Computed values

V₅Al₄ in I4/mmm, No. 139, biaxial ε_∥ = -1%, (110) plane; r2SCAN; a-axis lattice constant: 8.661 angstrom; unit-cell edge length c: 3.342 angstrom; density: 4.804 g/cm3; mean distance to the closest neighbouring atom: 2.576 angstrom; d_min(V–first shell): 2.546 angstrom; maximum first-shell bond length around vanadium: 2.968 angstrom
Mo3S4 in R-3, at 3 GPa; r2SCAN; a-axis lattice constant: 9.128 angstrom; unit-cell edge length c: 10.82 angstrom; density: 5.308 g/cm3; mean distance to the closest neighbouring atom: 2.401 angstrom; d_min(S–first shell): 2.399 angstrom; maximum first-shell bond length around sulfur: 2.451 angstrom [measured: Mo3S4 (R-3) at ambient pressure: density = 5.2 g/cm³ (X-ray density from lattice parameters); Mo3S4 (α, R-3) at ambient pressure: a = 9.2, c = 10.88 Å]
Na2ScInCl6 in R3; PBEsol; a-axis lattice constant: 7.087 angstrom; unit-cell edge length c: 36.44 angstrom; density: 2.631 g/cm3; mean distance to the closest neighbouring atom: 2.597 angstrom; d_min(Na–first shell): 2.710 angstrom; maximum first-shell bond length around sodium: 2.938 angstrom
beta-PbO₂ in P4₂/mnm, No. 136, biaxial ε_∥ = +2%, (001) plane; r2SCAN; a-axis lattice constant: 5.093 angstrom; unit-cell edge length c: 3.358 angstrom; density: 9.121 g/cm3; mean distance to the closest neighbouring atom: 2.176 angstrom; d_min(Pb–first shell): 2.176 angstrom; maximum first-shell bond length around lead: 2.216 angstrom [measured: unstrained PbO2 (plattnerite, P42/mnm): density = 9.63 g/cm³ (calculated from X-ray cell); unstrained PbO2 (β, rutile structure, P42/mnm): a = 4.961, c = 3.385 Å (powder diffraction)]
Hf₂Sn₃Se₁₀ in C2/m, No. 12; r2SCAN+D3(BJ); a-axis lattice constant: 14.03 angstrom; lattice parameter b: 3.786 angstrom; unit-cell edge length c: 14.75 angstrom; density: 6.373 g/cm3; mean distance to the closest neighbouring atom: 2.683 angstrom; angle between the a and c axes of the conventional cell: 92.02 °
CSe₂ in P4₂/mnm, No. 136; HSE06+D3; a-axis lattice constant: 5.808 angstrom; unit-cell edge length c: 6.348 angstrom; density: 2.635 g/cm3; mean distance to the closest neighbouring atom: 1.686 angstrom; d_min(Se–first shell): 1.686 angstrom; maximum first-shell bond length around selenium: 1.686 angstrom
Bi2Sb4Se9 in P-1; r2SCAN+D3(BJ); a-axis lattice constant: 7.044 angstrom; lattice parameter b: 7.045 angstrom; unit-cell edge length c: 9.978 angstrom; density: 6.436 g/cm3; mean distance to the closest neighbouring atom: 2.824 angstrom
TaP in I4₁md, No. 109, [001] axis strained uniaxially by -2%; r2SCAN; a-axis lattice constant: 3.338 angstrom; unit-cell edge length c: 11.19 angstrom; density: 11.29 g/cm3; mean distance to the closest neighbouring atom: 2.512 angstrom; d_min(Ta–first shell): 2.512 angstrom; maximum first-shell bond length around tantalum: 2.533 angstrom [measured: unstrained TaP (NbAs type, I41md): density = 10.9 g/cm³; unstrained TaP (body-centred tetragonal, non-centrosymmetric, I41md): a = 3.32, c = 11.34 Å (single crystal, 300 K, x-ray diffraction)]